Computed values

Ti$_{5}$Mo$_{3}$ (P4/mmm), ε_[001] = -1.5%, uniaxial by DFT (r2SCAN) => mean lateral strain ε$_{lat}$ 0.530 %
Ti$_{8}$MnWCo$_{2}$ (C2/m), [100], [010] shear strain component = +3% by hybrid DFT (HSE06) => mean density of states in a window of roughly ±0.4 eV centred on E$_{F}$ 0.812 states/eV per atom
SnGeS$_{2}$Se$_{2}$ (Cm), ε$_{biax}$ = +1% in the (100) plane by HSE06+D3 (remark: doubtful) => electron effective mass m* 0.39 mₑ
borazine (BNH$_{2}$) by rVV10 (remark: without LO-TO splitting) => highest optical phonon frequency at Γ 3476 cm⁻¹ [expt.: highest zone-centre phonon = 3442 cm⁻¹ (105 K, ATR infrared spectroscopy)]
Ta3Ti2W3 (Immm), +1.6% uniaxial strain along [001] by DFT (PBEsol) => atomic volume 17 Å³ per atom
Pb$_{2}$HgS$_{2}$I$_{2}$ (C2/m) by DFT (LDA) => lowest zone-center optical phonon frequency (negative if imaginary) 25.50 cm⁻¹
InGaSSe, freestanding sheet, under an in-plane biaxial strain of +0.75% by DFT (PBEsol) => ionisation energy 5.5 eV
ZrTiAs$_{2}$Se$_{2}$ (C2/m) by DFT (PBEsol) => mean density of states in a window of roughly ±0.4 eV centred on E$_{F}$ 0.206 states/eV per atom, ΔE relative to the Imm2 configuration 0.649 meV per atom
MnCr$_{4}$Al (F$\bar{4}$3m), constrained to the WCr$_{4}$Al lattice by MGGAC => mean density of states in a window of roughly ±0.2 eV centred on E$_{F}$ 0.772 states/eV per atom, spin polarization P close to the Fermi level 25.23 %, largest on-site spin moment 3.372 Bohr magnetons
Sn$_{2}$PN$_{3}$ (P2$_{1}$) by hybrid DFT (HSE06) => theoretical lowest direct bandgap 1.094 eV
GaAl3BN5 (R3m), on the lattice of InAl3BN5 by hybrid DFT (HSE06) => theoretical energy gap 3.7 eV
tetragonal MnBiCu2Se4 (I-42m), using the Cu2InMnSe4 cell parameters by DFT (LDA) => total magnetic moment per atom 0.5 μB/atom